r2SCAN run on YAP (yttrium orthoaluminate) finished: theoretical Eg^dir = 6.268 eV
MS2 run on TaNbC2 (space group Fd-3m) (remark: doubtful: it includes the strain energy of another functional's geometry) finished: relative energy E_rel (reference: R-3m ordering) = -0.017 meV atom⁻¹
PBEsol run on rhombohedral GeBi2Se2Te2 (space group R3m) finished: mass density = 7.731 g/cm3, mean nearest-neighbour distance = 2.895 angstrom, cell length a = 4.158 angstrom, cell length c = 38.90 angstrom, mean Bi-site bond distance (CN = 6) = 3.194 angstrom
MACE-MPA-0 (machine-learned potential) run on tetragonal Cu2CdSnO4 (space group P4mm) finished: V/N = 15.4 Å³ per atom
rev-vdW-DF2 run on Mo2N (space group I41/amd), +0.75% uniaxial strain along [100] finished: average DOS within approximately ±0.2 eV of the Fermi level = 0.612 states/eV per atom
rev-vdW-DF2 run on monoclinic ordered PtSSe0.5Te0.5 (space group C2/m), -1% [010] uniaxial strain finished: V/N = 21.3 Å³ per atom
PBEsol run on vacancy-ordered double perovskite Cs2PdI6 finished: cell length a = 11.18 angstrom, mass density = 5.391 g/cm3, mean nearest-neighbour distance = 2.968 angstrom; vs measured: a = 11.332 Å (single crystal, single-crystal X-ray diffraction)
PET-OMat-S (machine-learned potential) run on rhombohedral Li2TaAsO6 (space group R-3) (remark: without LO-TO splitting) finished: highest optical phonon frequency at Γ = 844 cm^-1
PBEsol run on TlCu4Se3 (space group P4/mmm), -3% uniaxial strain along [001] finished: average DOS within approximately ±0.2 eV of the Fermi level = 0.375 states/eV per atom, strain-induced change in total energy = 1.940 meV atom⁻¹, uniaxial stress (+ tensile, − compressive) = -0.869 GPa
r2SCAN+rVV10 run on monoclinic FePtPdNi (space group P2/m), +3% [100] uniaxial strain finished: average DOS within approximately ±0.2 eV of the Fermi level = 0.793 states/eV per atom, Fermi-surface average of vF = 3.670 10⁵ m/s, DOS spin polarization near EF = -59.05 %, maximum spin magnetic moment on a single atom = 3.296 μB
MS2 run on MoReS4, 2D sheet, ΔL/L0 = +1% along the in-plane direction orthogonal to a shortest lattice vector, other dimensions clamped finished: theoretical Eg = 0.00 eV
PET-MAD-S 1.6 (machine-learned potential) run on monoclinic GeSi5C5Sn (space group Cm) finished: formation enthalpy = 0.20 eV/atom
LAK run on TiSnF8, 2D sheet, strained -2% along both in-plane axes finished: IP = 11.27 eV
r2SCAN run on WMo3N4 (space group P-3m1) finished: average DOS within approximately ±0.4 eV of the Fermi level = 0.366 states/eV per atom, relative energy E_rel (reference: P-6m2 ordering) = -49.31 meV atom⁻¹
rSCAN run on GeCrTe3, 2D sheet finished: EA = 4.61 eV
r2SCAN run on orthorhombic ordered PtGe0.5Si0.5 (space group Pmc2_1), +2% biaxial strain parallel to (001) finished: theoretical Eg = 0.00 eV